First-principles data

When Zr3NiS6 (#148) is calculated with r2SCAN (remark: metallic, and in good metals electrons carry most of the heat), the B/G ratio is 1.77, the longitudinal sound velocity is 5.22 km s⁻¹, the transverse sound velocity is 2.96 km s⁻¹, the mean sound velocity vm is 3.29 km s⁻¹, the Debye temperature (ΘD) is 363 K and the minimum lattice contribution to the thermal conductivity is 0.85 W/(m·K).
When HfVMo (Imma) is calculated with r2SCAN (remark: metallic, and in good metals electrons carry most of the heat), the B/G ratio is 3.44, the longitudinal sound velocity is 4.90 km s⁻¹, the transverse sound velocity is 2.24 km s⁻¹, the mean sound velocity vm is 2.53 km s⁻¹, the Debye temperature (ΘD) is 293 K and the minimum lattice contribution to the thermal conductivity is 0.79 W/(m·K).
We ran r2SCAN on Al3ZnCa2 (#8) (remark: metallic, and in good metals electrons carry most of the heat) and found that its B/G ratio is 1.40, its longitudinal sound velocity is 6.09 km s⁻¹, its transverse sound velocity is 3.69 km s⁻¹, its mean sound velocity vm is 4.07 km s⁻¹, its Debye temperature (ΘD) is 433 K and its minimum lattice contribution to the thermal conductivity is 0.95 W/(m·K).
We ran r2SCAN on FeCo3 (P2/m) (remark: metallic, and in good metals electrons carry most of the heat) and found that its B/G ratio is 1.85, its longitudinal sound velocity is 6.34 km s⁻¹, its transverse sound velocity is 3.55 km s⁻¹, its mean sound velocity vm is 3.96 km s⁻¹, its Debye temperature (ΘD) is 526 K and its minimum lattice contribution to the thermal conductivity is 1.5 W/(m·K).
We ran r²SCAN+U on CeB4O8H2Cl (#9) and found that its B/G ratio is 1.72, its longitudinal sound velocity is 6.59 km s⁻¹, its transverse sound velocity is 3.77 km s⁻¹, its mean sound velocity vm is 4.19 km s⁻¹, its Debye temperature (ΘD) is 565 K and its minimum lattice contribution to the thermal conductivity is 1.6 W/(m·K).
When Al8Fe4Eu (#139) is calculated with r2SCAN (remark: metallic, and in good metals electrons carry most of the heat), the B/G ratio is 1.29, the longitudinal sound velocity is 6.49 km s⁻¹, the transverse sound velocity is 4.01 km s⁻¹, the mean sound velocity vm is 4.42 km s⁻¹, the Debye temperature (ΘD) is 535 K and the minimum lattice contribution to the thermal conductivity is 1.3 W/(m·K).
When SnCu5P (#123) is calculated with r2SCAN (remark: metallic, and in good metals electrons carry most of the heat), the B/G ratio is 2.81, the longitudinal sound velocity is 4.83 km s⁻¹, the transverse sound velocity is 2.37 km s⁻¹, the mean sound velocity vm is 2.66 km s⁻¹, the Debye temperature (ΘD) is 331 K and the minimum lattice contribution to the thermal conductivity is 0.93 W/(m·K).
We ran r2SCAN on Bi2CoSc6 (#189) (remark: metallic, and in good metals electrons carry most of the heat) and found that its B/G ratio is 1.68, its longitudinal sound velocity is 4.63 km s⁻¹, its transverse sound velocity is 2.67 km s⁻¹, its mean sound velocity vm is 2.96 km s⁻¹, its Debye temperature (ΘD) is 311 K and its minimum lattice contribution to the thermal conductivity is 0.69 W/(m·K).
We ran r2SCAN on RuTa5 (#12) (remark: metallic, and in good metals electrons carry most of the heat) and found that its B/G ratio is 2.54, its longitudinal sound velocity is 4.60 km s⁻¹, its transverse sound velocity is 2.33 km s⁻¹, its mean sound velocity vm is 2.62 km s⁻¹, its Debye temperature (ΘD) is 302 K and its minimum lattice contribution to the thermal conductivity is 0.78 W/(m·K).
When Cu2AgSiSe4 (#121) is calculated with r2SCAN (remark: metallic, and in good metals electrons carry most of the heat), the B/G ratio is 3.71, the longitudinal sound velocity is 4.09 km s⁻¹, the transverse sound velocity is 1.82 km s⁻¹, the mean sound velocity vm is 2.05 km s⁻¹, the Debye temperature (ΘD) is 219 K and the minimum lattice contribution to the thermal conductivity is 0.55 W/(m·K).
We ran r2SCAN on PuNa5O6 (#12) and found that its B/G ratio is 1.52, its longitudinal sound velocity is 4.78 km s⁻¹, its transverse sound velocity is 2.83 km s⁻¹, its mean sound velocity vm is 3.14 km s⁻¹, its Debye temperature (ΘD) is 400 K and its minimum lattice contribution to the thermal conductivity is 1.1 W/(m·K).
When PtIrMo2 (#25) is calculated with r2SCAN (remark: metallic, and in good metals electrons carry most of the heat), the B/G ratio is 1.76, the longitudinal sound velocity is 5.87 km s⁻¹, the transverse sound velocity is 3.34 km s⁻¹, the mean sound velocity vm is 3.71 km s⁻¹, the Debye temperature (ΘD) is 449 K and the minimum lattice contribution to the thermal conductivity is 1.2 W/(m·K).
We ran r²SCAN+rVV10 on ZnGeF4 (#2) and found that its B/G ratio is 1.47, its longitudinal sound velocity is 3.60 km s⁻¹, its transverse sound velocity is 2.15 km s⁻¹, its mean sound velocity vm is 2.38 km s⁻¹, its Debye temperature (ΘD) is 301 K and its minimum lattice contribution to the thermal conductivity is 0.79 W/(m·K).
We ran r2SCAN on BiNbO4 (bismuth niobate) (#15) and found that its B/G ratio is 1.69, its longitudinal sound velocity is 5.23 km s⁻¹, its transverse sound velocity is 3.01 km s⁻¹, its mean sound velocity vm is 3.34 km s⁻¹, its Debye temperature (ΘD) is 413 K and its minimum lattice contribution to the thermal conductivity is 1.1 W/(m·K).
When BiHfMg (#129) is calculated with r2SCAN (remark: metallic, and in good metals electrons carry most of the heat), the B/G ratio is 1.78, the longitudinal sound velocity is 3.57 km s⁻¹, the transverse sound velocity is 2.02 km s⁻¹, the mean sound velocity vm is 2.25 km s⁻¹, the Debye temperature (ΘD) is 232 K and the minimum lattice contribution to the thermal conductivity is 0.51 W/(m·K).
Experiment gives LaSi (Pnma) a Debye temperature of 317 K (ceramic, calorimetric, heat capacity). When LaSi (lanthanum monosilicide) (#63) is calculated with r2SCAN (remark: metallic, and in good metals electrons carry most of the heat), the B/G ratio is 1.47, the longitudinal sound velocity is 4.84 km s⁻¹, the transverse sound velocity is 2.89 km s⁻¹, the mean sound velocity vm is 3.20 km s⁻¹, the Debye temperature (ΘD) is 322 K and the minimum lattice contribution to the thermal conductivity is 0.68 W/(m·K).